Calculated properties

ScSF (Pmmn) was studied in rev-vdW-DF2, where its formation energy equals -2.9 eV per atom.
In6PtNi3La (Amm2) was studied in DFT-HSE06, where its calculated band gap equals 0.0 eV.
Within DFT (LDA), ZrSe (P63/mmc) is found to have a volume of 19 Å³ per atom.
VRe3S6Se2 (P3m1) was studied in DFT (LDA), where its density of states within about 0.4 eV of the Fermi level equals 0.823 states/eV per atom, its spin polarisation near the Fermi level equals 2.16 % and its largest spin moment on one atom equals 0.441 μB.
W3Si2 (P4/mbm) (biaxial ε∥ = -1%, (001) plane) was studied in DFT-r2SCAN (remark: doubtful), where its density of states within about 0.2 eV of the Fermi level equals 0.443 states/eV per atom.
Within TM, AuFe4Mo (F-43m) (remark: doubtful) is found to have a net magnetic moment of 1.1 μB per atom.
PbCa2Ba (Cmcm) was studied in DFT-r2SCAN, where its density of states within about 0.2 eV of the Fermi level equals 0.353 states/eV per atom, its shear modulus (Hill average) equals 12.20 GPa, its Young's modulus (Hill average) equals 30.69 GPa, its Poisson's ratio (Hill average) equals 0.258, its longitudinal speed of sound in a polycrystal equals 2.938 km/s and its transverse speed of sound in a polycrystal equals 1.677 km/s.
Within optPBE-vdW, TaHf2Cu6As6 (P-31m) (biaxial ε∥ = -1.5%, (11-20) plane) is found to have a density of states within about 0.4 eV of the Fermi level of 0.390 states/eV per atom, an energy relative to the unstrained cell of 3.584 meV/atom and a mean in-plane stress, positive in tension of -2.205 GPa.
Within WC, Fe2NiZnN (P4/mmm) is found to have a density of states within about 0.2 eV of the Fermi level of 0.667 states/eV per atom, a spin polarisation near the Fermi level of -22.39 % and a largest spin moment on one atom of 2.016 μB.
Ga2Zn6Ag3BO12 (I222) was studied in DFT-r2SCAN, where its lattice constant a equals 4.822 Å, its lattice constant b equals 8.236 Å, its lattice constant c equals 14.35 Å, its density equals 6.166 g/cm³, its mean distance to the nearest neighbour equals 1.866 Å and its shortest distance from Zn to its first shell of neighbours equals 1.982 Å.
Within HSE06+D3(BJ), Al2ZnSe4 (R-3m) (remark: doubtful: it includes the strain energy of another functional's geometry) is found to have a formation energy of -0.9 eV per atom.
Within PET-OMat-S (machine-learned potential), Hg4CaSr5 (P4/mmm) is found to have a formation energy of -0.4 eV per atom.
Ru5W2 (R-3m) (biaxial ε∥ = -1.2%, (0001) plane) was studied in PET-OMat-S (machine-learned potential), where its energy relative to the unstrained cell equals 7.512 meV/atom and its mean in-plane stress, positive in tension equals -7.141 GPa.
SnPb3S2Se2 (Pmm2) (uniaxial strain ∥ [100]: +1%) was studied in DFT-r2SCAN, where its volume equals 28 Å³ per atom.
SrNa4Te2F2 (P4/mmm) was studied in r²SCAN+D4, where its hole mass (harmonic mean over directions) equals 1.017 m_e.
Within DFT-PBEsol, Zr2PdNi3In2 (P-4m2) is found to have a lowest optical phonon at the zone centre (negative if imaginary) of 61.75 cm⁻¹.
Within SevenNet-0 (machine-learned potential), ZnCo3Ca2 (R-3m) (remark: without LO-TO splitting) is found to have a highest zone-center phonon frequency of 228 cm⁻¹.
PbMgSn2SeS3 (Cm) was studied in DFT-HSE06, where its calculated smallest direct gap equals 1.326 eV.
Within rVV10, C12H12S4 (C2/m) (at 4.5 gigapascals) is found to have a mean electron effective mass of 1.48 electron masses.
Sn2Ge3Se5 (Immm) (biaxial ε∥ = -1.5%, (001) plane) was studied in DFT-r2SCAN, where its volume equals 24 Å³ per atom.
Within PBEsol+SOC, VPtAl (P63/mmc) (spins alternating (0001) planes) (remark: doubtful) is found to have a net magnetic moment of 0.0 μB per atom.
Within DFT-r2SCAN, ReSTe (F-43m) is found to have a lattice constant a of 10.14 Å, a density of 8.825 g/cm³, a mean distance to the nearest neighbour of 2.494 Å, a shortest distance from Re to its first shell of neighbours of 2.331 Å and a longest distance from Re to its first shell of neighbours of 2.331 Å. As measured, ReSTe (F-43m) has a = 10.044 Å (296 K, diffraction).
Within DFT-r2SCAN, In3Ga4P5As2 (R3m) (biaxial ε∥ = +1.5%, (0001) plane) is found to have an energy relative to the unstrained cell of 5.178 meV/atom and a mean in-plane stress, positive in tension of 2.321 GPa.
Rh8Mo (I4/mmm) was studied in PET-MAD-S 1.6 (machine-learned potential), where its volume equals 14 Å³ per atom.